First-principles data

Task: estimate the HSE06 result for Cu<sub>4</sub>BaRaO<sub>4</sub> (No. 119).
Answer: calculated minimum vertical gap between the valence and conduction bands 2.57 eV

Task: estimate the HSE06 result for SrTl<sub>2</sub>XeS<sub>2</sub> (No. 156).
Answer: calculated minimum vertical gap between the valence and conduction bands 1.98 eV

Q: What does HSE06 give for CsInSe<sub>2</sub>O<sub>6</sub> (No. 166)?
A: The calculated minimum vertical gap between the valence and conduction bands is 5.32 eV.

Task: estimate the r2SCAN result for orthorhombic perovskite strontium hafnate (No. 62).
Answer: calculated minimum vertical gap between the valence and conduction bands 4.78 eV
Measurements on SrHfO3 (Pnma) find a band gap of 6.1 eV (film, spectroscopic ellipsometry).

Task: estimate the HSE06 result for Nb<sub>3</sub>TeCl<sub>7</sub> (No. 156).
Answer: calculated minimum vertical gap between the valence and conduction bands 1.58 eV

Q: What does HSE06 give for ZnBa<sub>3</sub>ON<sub>2</sub> (No. 123)?
A: The calculated minimum vertical gap between the valence and conduction bands is 1.25 eV.

Q: What does LDA give for SbO<sub>5</sub>P (No. 15)?
A: The calculated minimum vertical gap between the valence and conduction bands is 3.11 eV.

Task: estimate the r2SCAN+rVV10 result for BiScGeTe4 (Cm).
Answer: calculated minimum vertical gap between the valence and conduction bands 0.60 eV

Q: What does HSE06 give for PbSbF<sub>9</sub> (No. 148)?
A: The calculated minimum vertical gap between the valence and conduction bands is 3.60 eV.

Task: estimate the HSE06 result for TlNa<sub>3</sub>I<sub>4</sub> (No. 221).
Answer: calculated minimum vertical gap between the valence and conduction bands 2.54 eV

Task: estimate the r2SCAN+rVV10 result for NdCsTe<sub>4</sub> (No. 125) (remark: 4f levels left out).
Answer: calculated minimum vertical gap between the valence and conduction bands 1.12 eV

Task: estimate the HSE06 result for CaGa<sub>2</sub>O<sub>4</sub> (calcium gallate) (No. 227).
Answer: calculated minimum vertical gap between the valence and conduction bands 4.59 eV

Task: estimate the HSE06 result for PbPtF6 (R-3).
Answer: calculated minimum vertical gap between the valence and conduction bands 4.37 eV

Task: estimate the HSE06 result for double perovskite Cs2NaScBr6 (Fm-3m).
Answer: calculated minimum vertical gap between the valence and conduction bands 4.54 eV

Task: estimate the HSE06 result for BaHfB<sub>2</sub>O<sub>6</sub> (No. 148).
Answer: calculated minimum vertical gap between the valence and conduction bands 6.59 eV

Q: What does HSE06 give for WOS<sub>2</sub> (No. 20)?
A: The calculated minimum vertical gap between the valence and conduction bands is 2.00 eV.